When orthorhombic Rh$_2$CdZn$_3$ [Cmmm] is calculated with PBEsol (remark: without LO-TO splitting), the ω$_{max}$(Γ) is 220 cm⁻¹. When rhombohedral CsFeF$_6$ [R$\bar{3}$m] is calculated with HSE06 (remark: without LO-TO splitting), the ω$_{max}$(Γ) is 686 cm⁻¹. When AlIn3SbAs3 [Pm] is calculated with r2SCAN (remark: without LO-TO splitting), the ω$_{max}$(Γ) is 325 cm⁻¹. When Li2SiSSe2 [Imm2] (on the lattice of Li2GeSSe2) is calculated with PET-OMat-S (machine-learned potential) (remark: without LO-TO splitting), the ω$_{max}$(Γ) is 464 cm⁻¹. When ZrTe [P4/nmm] (+2.4% biaxial strain in the (001) plane) is calculated with rVV10 (remark: without LO-TO splitting), the ω$_{max}$(Γ) is 184 cm⁻¹. When orthorhombic Ag$_2$CdSnS$_2$Se$_2$ [Fmm2] is calculated with r2SCAN (remark: without LO-TO splitting), the ω$_{max}$(Γ) is 318 cm⁻¹. When TlSe-type thallium indium ditelluride (under 6 GPa pressure) is calculated with PBEsol (remark: without LO-TO splitting), the ω$_{max}$(Γ) is 198 cm⁻¹. When tetragonal ZrPd [P4/nmm] (constrained to the TaPd lattice) is calculated with PBEsol (remark: without LO-TO splitting), the ω$_{max}$(Γ) is 252 cm⁻¹. When tetragonal Mg$_2$PbZnSe$_4$ [I$\bar{4}$2m] (constrained to the Mg$_2$HgZnSe$_4$ lattice) is calculated with HISS+SOC (remark: without LO-TO splitting), the ω$_{max}$(Γ) is 312 cm⁻¹. We ran PBEsol on Ga4PAs2Sb [R3m] (remark: without LO-TO splitting) and found that its ω$_{max}$(Γ) is 351 cm⁻¹. We ran GFN1-xTB (tight binding) on monoclinic Ag$_2$PbBr$_4$ [C2/m] ((010)-plane biaxial strain: +1.5%, cell clamped out of plane) (remark: doubtful: it relaxed to a cell whose proportions differ from the given one's by over 8%; without LO-TO splitting) and found that its ω$_{max}$(Γ) is 174 cm⁻¹. When orthorhombic zinc metastannate [Amm2] is calculated with r2SCAN (remark: without LO-TO splitting), the ω$_{max}$(Γ) is 747 cm⁻¹. We ran PBEsol on zinc blende aluminum nitride (-3% equibiaxial strain in (001)) (remark: without LO-TO splitting) and found that its ω$_{max}$(Γ) is 699 cm⁻¹. In the lab, AlN (F-43m) shows a highest zone-centre phonon of 646 cm⁻¹ (film, infrared spectroscopic ellipsometry). We ran PET-MAD-S 1.6+D3(BJ) (machine-learned potential) on Cr2S3Se [P3m1] (remark: without LO-TO splitting) and found that its ω$_{max}$(Γ) is 505 cm⁻¹. We ran PBEsol on orthorhombic La$_2$PtGe$_3$ [Imm2] (remark: without LO-TO splitting) and found that its ω$_{max}$(Γ) is 246 cm⁻¹. When cubic Gd$_3$ScO [Pm$\bar{3}$m] ((001)-plane biaxial strain: +2.4%, cell clamped out of plane) is calculated with r2SCAN (remark: not the ground state; without LO-TO splitting), the ω$_{max}$(Γ) is 247 cm⁻¹.